First-principles data

crystal  space group  case  expt.  functional  remark  result
MnCaF₆ (010) surface  C2/m, No. 12  11.4 Å slab  -  GGA-PBEsol  doubtful: the result may have an error that comes from the set-up or the analysis  largest atomic spin magnetic moment 2.456 Bohr magnetons
L10 PtNi  P4/mmm, No. 123  gallium incorporated on the platinum sublattice, substitution level 1/16  -  GGA-PBEsol  -  substitution energy E_sub -1.06 eV
Ga₂Rh₃La  P6/mmm, No. 191  barium incorporated on the lanthanum sublattice, substitution level 1/6  -  GGA-PBEsol  -  density of electronic states g(E) within roughly 0.4 eV on either side of the Fermi level 0.504 states/eV per atom
In₇P₆As  C2, No. 5  -  -  HSE  -  calculated largest Eg near the Fermi energy 1.213 eV; calculated highest occupied to lowest unoccupied eigenvalue gap 1.213 eV
Pd₃Zr (100) surface  I4/mmm, No. 139  7.9 Å slab  -  GGA-PBEsol  -  WF 4.31 eV
Ti₂Hf₃C₂N₃ (010) surface  Imm2, No. 44  4.5 Å slab  -  r²SCAN  -  WF 2.45 eV
ε-InAu₃  -  -  volume 17.98 Å³/atom (diffraction)  MACE-MPA-0 (machine-learned potential)  -  cell volume per atom 19.0 Å3/atom
TiCoScSi₂ (010) surface  C2/m, No. 12  3.9 Å slab  -  GGA-PBEsol  -  density of electronic states g(E) within roughly 0.2 eV on either side of the Fermi level 1.174 states/eV per atom